Simulation summary

rock-salt LaSe (Fm-3m) by r²SCAN -> cell volume per atom 28.5 Å³/atom; vs experiment: volume = 27.65 Å³/atom (diffraction)
Gd3InO6 (Ia-3), ion: O, by: vacancy, directions: 1 by a search for hops corrected in HSE06 (with a learned potential, which alone relaxed some or all structures) (remark: here with no correction for the supercell's size) -> HSE06 migration energy for vacancy-mediated O diffusion along the most favorable pathway 0.82 eV